At the DFT-HSE06 level, triclinic SnPbGe2Si8 (space group P1, triclinic) (biaxial ε_∥ = +1.2%, (010) plane) shows a theoretical E_gap of 0.62 eV.
At the optB86b-vdW level, ZrNi2Sn (space group Fm-3m) (on the lattice of NbNi2Sn) shows an electronic density of states near the Fermi level (within about 0.2 eV) of 0.551 states/eV per atom, an average band velocity magnitude at E_F of 3.794 10⁵ m/s and a maximum atom-resolved spin moment of 0.000 μB.
According to TASK, rhombohedral WCu5 (space group R32, rhombohedral) (remark: doubtful: the cells may be in different spin or electronic states, so their differences needn't come from the stated change) has an electronic density of states near the Fermi level (within about 0.2 eV) of 0.388 states/eV per atom.
According to rSCAN, BAl2As3 (space group P3m1) has a theoretical lowest direct bandgap of 0.688 eV.
At the MN15-L level, orthorhombic Al3NPAs (space group Imm2, orthorhombic) shows a theoretical E_gap of 1.04 eV.
At the BEEF-vdW level, RbMgAsBr3Cl3 (space group P1) shows a m_e* of 1.28 m_0.
At the r2SCAN+D3(BJ) level, monoclinic ZrTeS4 (space group P2/m, monoclinic) (+1.8% [100]/[010] shear strain) shows a strain energy E_s of 0.226 meV atom⁻¹ and a shear stress σ_s of 0.169 GPa.
At the HISS+SOC level, chalcopyrite copper thiogallate (space group I-42d, tetragonal) (-3% uniaxial deformation along [110]) shows a cell volume per atom of 18.4 Å³/atom. Experiment gives unstrained CuGaS2 (I-42d) a volume of 18.75 Å³/atom (diffraction).
According to DFT-PBEsol, orthorhombic ordered PbSi0.5Ge1.5 (space group Imm2, orthorhombic) has a theoretical E_gap of 0.00 eV.
At the DFT-PBEsol level, hexagonal Hf2AlB6 (space group P6/mmm, hexagonal) shows a formation energy per atom of -0.68 eV/atom.
According to vdW-DF3-opt1, Sc4Ta4Sn3Ge (space group I4mm) has a theoretical E_gap of 0.00 eV.
According to DFT-HSE06, tetragonal HgCu4 (space group I4/m, tetragonal) (+2% uniaxial deformation along [110]) (remark: without LO-TO splitting) has a highest Γ-point phonon frequency of 181 cm-1.